| crystal | symmetry | system | expt. | method | remark | highest zone-center phonon frequency [cm-1] |
|---|---|---|---|---|---|---|
| HfBaSb2O8 | C2/m, monoclinic | - | - | r²SCAN | without LO-TO splitting | 861 |
| thortveitite-type scandium digermanate | - | -3% equibiaxial strain in (100) | - | GGA-PBEsol | without LO-TO splitting | 1000 |
| CaAl2S4 | R-3m | - | - | HSE06+D3 | without LO-TO splitting | 601 |
| silver(I) hexafluoroantimonate (AgSbF6) | R-3, rhombohedral | at a pressure of 6 GPa | - | PBEsol+D3(BJ) | without LO-TO splitting | 626 |
| MgSnSeO6 | P312 | - | - | r²SCAN+D3(BJ) | without LO-TO splitting | 680 |
| Cu4ScMg | F-43m, cubic | [111] axis strained uniaxially by -2% | - | GGA-PBEsol | without LO-TO splitting | 318 |
| Sr2PtH4 | I4/mmm | -2% biaxial strain in the (001) plane | - | optB88-vdW | without LO-TO splitting | 1977 |
| lanthanum orthotantalate (LaTaO4) | P2/c, monoclinic | - | LaTaO4 (P21/c): highest zone-centre phonon 832 cm⁻¹ (polycrystal, 97.5% dense, infrared reflectivity fit) | r²SCAN | without LO-TO splitting | 793 |